{"formula": "Ba2Ru2HgAs2", "sg": "P2_1/m", "xc": "r2SCAN+rVV10", "volume [Å³/atom]": 26}
{"formula": "Zr2ON2", "sg": "Iba2", "xc": "DFT (r2SCAN)", "volume [Å³/atom]": 13}
{"formula": "Zn3AsI3", "sg": "Pm", "xc": "DFT (r2SCAN)", "volume [Å³/atom]": 31}
{"formula": "delta-Ni3Sb", "xc": "DFT (r2SCAN)", "volume [Å³/atom]": 13, "measured": "volume = 13.02 Å³/atom (diffraction)"}
{"formula": "PbCdSnF6", "sg": "Cmcm", "xc": "r2SCAN+rVV10", "volume [Å³/atom]": 16}
{"formula": "Cs2PdP2", "sg": "Cmcm", "xc": "r2SCAN+rVV10", "volume [Å³/atom]": 31}
{"formula": "LiYPtPb", "sg": "F-43m", "xc": "DFT (r2SCAN)", "volume [Å³/atom]": 20}
{"formula": "Ca3YNi6", "sg": "Amm2", "xc": "DFT (r2SCAN)", "volume [Å³/atom]": 19}
{"formula": "Sr2CrNpO6", "sg": "I4/m", "xc": "r2SCAN+U", "volume [Å³/atom]": 13}
{"formula": "NaLiO2", "sg": "P63/mmc", "xc": "DFT (r2SCAN)", "volume [Å³/atom]": 10}
{"formula": "rubidium lead trifluoride", "sg": "R3c", "xc": "DFT (LDA)", "volume [Å³/atom]": 19}
{"formula": "ErBiO3", "sg": "Pnma", "xc": "DFT (r2SCAN)", "volume [Å³/atom]": 15}